Computed values

compound  space group  case  theory  remark  result  experiment
Co2 Ni1 Pt1  P4/mmm, #123  -  DFT-PBEsol  -  calculated band gap 0.00 eV  -
Ca2 O6 Ru1 Ti1  Pmm2, #25  -  hybrid DFT (HSE06)  -  calculated band gap 0.00 eV  -
TiGe2O6  C2  -3% biaxial strain in the (010) plane, other dimensions held  DFT-PBE  doubtful  hole mass (harmonic mean over directions) 4.260 m_e  -
Cd1 Cr1 Cu1 F6  P-31c, #163  -  DFT (r2SCAN)  -  largest spin moment on one atom 2.960 μB  -
ordered Sn0.5Si0.5O2  P2, #3  under biaxial strain of -2.4% in the (100) plane  vdW-DF-cx  -  calculated band gap 2.10 eV  -
trigonal elemental selenium  -  under biaxial strain of -1.2% in the (10-10) plane  PBE+D3(BJ)  -  volume 24.2 Å³ per atom  unstrained Se (P3221): volume 27.10 Å³/atom (diffraction)
B4 N3 P1  Imm2, #44  -  GFN1-xTB (tight binding)  -  volume 10.1 Å³ per atom  -
Ge3 Hf3 N8  R3, #146  -  vdW-DF-C09  -  mean electron mass 0.27 electron masses  -
Mo1 N2 Ti1  P-6, #174  under biaxial strain of +1.5% in the (0001) plane  DFT-PBEsol  -  density of states within about 0.4 eV of the Fermi level 0.186 states/eV per atom; energy relative to the unstrained cell 9.118 meV/atom; mean in-plane stress, positive in tension 9.583 GPa  -
AlBN2  R3m  at 2.5 GPa  DFT (LDA)  -  calculated band gap 3.04 eV  -
Mo1 S4 Zr1  P-6m2, #187  -  LDA (VWN)  doubtful  density of states within about 0.2 eV of the Fermi level 0.195 states/eV per atom  -
Ag2 Hg1 O4 Si1  Pc, #7  -  SevenNet-l3i5 (machine-learned potential)  -  shear modulus (Hill average) 11.12 GPa; Young's modulus (Hill average) 31.80 GPa  -
clinocervantite (antimony dioxide)  -  +3% strain applied along the [100] axis  DFT-PBEsol  -  calculated smallest direct gap 2.253 eV  unstrained SbO2 (Pna21): band gap 3.26 eV (powder, UV-vis absorption at room temperature)
BaSrZrPbO6  Pmmm  on the lattice of BaSrZrTiO6  DFT (r2SCAN)  -  calculated smallest direct gap 3.581 eV  -
Fe2Co3Ni3  Pmmm  +4.5% biaxial strain in the (001) plane  DFT (r2SCAN)  -  calculated band gap 0.00 eV  -
Co9S8  Fm-3m  -  DFT (LDA)  -  density of states within about 0.4 eV of the Fermi level 0.378 states/eV per atom  -